GaNaCs2H6 in Fm-3m was studied in GGA-PBEsol, where its mean atomic volume equals 15 Å^3/atom.
Li5NBr2 in P4/mmm was studied in GGA-PBE, where its ΔH_f equals -0.9 eV/atom.
Within GGA-PBE, amakinite (FeO2H2) is found to have a largest atomic magnetic moment of 3.43 μ_B, a saturation magnetisation μ_0M_s of 0.00 T and an energy of the lowest non-ferromagnetic order relative to the ferromagnetic state of -3 meV per magnetic atom. When it is measured, the ordered moment is 3.5 μB (for Fe, 10 K, neutron powder diffraction).
Ta2BaO6 in P4/mmm was studied in r²SCAN, where its theoretical band-gap energy equals 2.7 eV. As measured, Ta2BaO6 (orthorhombic) has a band gap of 4.1 eV.
Within r2SCAN+U+rVV10, FeBr2F in Immm is found to have a net spin moment of 0.0 μ_B/atom.
AuLiSe4 in P21/m was studied in HSE, where its theoretical minimum direct band gap equals 1.55 eV.
AgLiO2 in P42/mmc was studied in r²SCAN, where its mass per unit volume equals 5.28 g cm⁻³ and its cohesive energy of the solid equals 3.43 eV/atom.
Within GGA-PBE, AuCaP in P63/mmc is found to have a mass per unit volume of 6.99 g cm⁻³, a formation energy ΔE_cp relative to the most competing phases of -110 meV/atom, a cohesive energy of the solid of 3.72 eV/atom and a DOS at the Fermi level of 0.08 per eV per atom.
Within a fit to the RPA's screening (on r2SCAN's bands), BeCN2 in Pna21 is found to have an inverse screening length μ of 1.61 Å⁻¹.
PtGeI6 in R-3 was studied in rev-vdW-DF2, where its mean atomic volume equals 34 Å^3/atom.
Within r2SCAN+U, CrGa2FeO6 in Pc is found to have a net spin moment of 0.0 μ_B/atom.
Within r²SCAN, AlReLi2 in P4/nmm is found to have a ΔH_f of -0.1 eV/atom.